Te-I, Sb_Te center, on 1 of 27 sublattice sites; r2SCAN; lattice parameter a: 4.596 Å; c-axis length: 5.898 Å; average of the 2 shortest interatomic distances from the doping site: 2.902 Å; relative change in volume per atom: -1.287 %
galena (PbS) [Fm-3m, No. 225]; PBEsol; volume: 26 A^3/atom [experiment: volume 26.06 Å³/atom (250 K, diffraction)]
ordered NbAs0.5P0.5 [Cm, No. 8]; PBE; bulk modulus: 174 GPa
ZnGeCl6, two-dimensional crystal; WC; electron affinity χ: 5.1 eV
PbMgSe2 [R-3m, No. 166], (11-20) face, 4.1 Å thick film; PET-OMat-S (machine-learned potential); surface energy: 0.2 J/m2
AlIn5As6 [Cm, No. 8], (010) face, 19.2 Å thick film; PBEsol; surface energy: 0.6 J/m2
C4Si [R-3m, No. 166]; PBE0; theoretical maximum bandgap in the neighbourhood of the Fermi energy: 2.710 eV; theoretical energy separation between the highest filled and lowest empty states: 2.710 eV
Hf6Se10TeS, two-dimensional crystal; PBE; IP: 5.5 eV
ZnTi4As4Se [I4/mmm, No. 139], (001) face, 7.6 Å thick film; rev-vdW-DF2; work function: 4.1 eV
Bi2Sb2S3Te3 [Cm, No. 8], two-dimensional crystal, 2-layer slab; HSE06@PBE; theoretical bandgap: 0.8 eV
SbAsP2 [P1, No. 1], two-dimensional crystal, 2-layer slab; r2SCAN+D3(BJ) (remark: doubtful); electron affinity χ: 3.5 eV
Mn3Ir [P6_3/mmc, No. 194]; LDA; near-Fermi-level density of states (DOS, window half-width ≈ 0.2 eV): 1.036 states/eV per atom
SnSi2Ge3 [Pmn21], (100) surface, 8.1 Å film, hydrogen-capped; PBEsol; theoretical minimum direct energy gap: 1.079 eV
L11 NiCu, (11-20) face, 6.3 Å thick film; SevenNet-0 (machine-learned potential); surface energy: 1.7 J/m2
AlBAs2 [R3m, No. 160]; SevenNet-l3i5 (machine-learned potential); volume: 19 A^3/atom
β-PbO, two-dimensional crystal, 4-layer slab; PBE+D3(BJ); ⟨d_NN⟩: 2.256 Å; height difference Δz between the highest and lowest atoms: 20.43 Å; average spacing between adjacent layers: 5.899 Å
rutile-type SiO2, (110) face, 11.9 Å thick film; PBE+D3; IP: 8.0 eV [experiment: SiO2 (amorphous): ionisation energy 9.4 eV]
YTaO4 [C2/m, No. 12], Hf_Ta center, dopant: Hf, 16.7%; PBE; lattice parameter a: 13.61 Å; lattice parameter b: 4.018 Å; c-axis length: 7.179 Å; average of the 6 shortest interatomic distances from the doping site: 2.089 Å; relative change in volume per atom: 1.018 %
Hg2STe [R3m], (11-20) surface, 4.4 Å film; r2SCAN; electron affinity χ: 3.9 eV
KSbSe2 [P2/c, No. 13], (001) face, 6.3 Å thick film; rev-vdW-DF2; electron affinity χ: 4.0 eV
Ta2O5 [Pmmn, No. 59], (010) face, 19.5 Å thick film; HSE06@PBE; theoretical bandgap: 2.9 eV [experiment: Ta2O5 (phase not stated): band gap 4.0 eV (n-type)]
Ni, (110) face, 8.7 Å thick film; PBE; surface energy: 2.3 J/m2 [experiment: Ni (Fm-3m): mean surface energy 1.81 J/m² (at the melting point)]
ordered Mg0.2Zn0.8O [R3m, No. 160]; PBE; lattice parameter a: 3.267 Å; c-axis length: 39.89 Å
CdHgTe2 [Pmn21], (100) surface, 6.9 Å film; TPSS; IP: 5.3 eV